When rhombohedral BiNbLi2O6 in No. 146 (+2% biaxial strain in the (0001) plane) is calculated with CHGNet 0.3.0 (machine-learned potential), the strain energy Es is 3.474 meV per atom and the mean in-plane stress (negative in compression) is 2.010 GPa. When monoclinic ordered PdSi0.25Ge0.75 in No. 6 (at 20 GPa) is calculated with vdW-DF-cx, the N(E) within ~0.2 eV of EF is 0.238 states/eV per atom. When wurtzite ZnSe in No. 186 is calculated with DFT-PBE, the G_VRH is 26.86 GPa, the E_VRH is 69.60 GPa, the elastic constant C11 is 94.82 GPa, the elastic constant C12 is 42.22 GPa and the elastic constant C13 is 31.29 GPa. When ZnSe (F-43m) is measured, the shear modulus is 29.1 GPa and the Young's modulus is 70.9 GPa. When skutterudite NiSb3 is calculated with DFT-PBE, the N(E) within ~0.4 eV of EF is 0.510 states/eV per atom.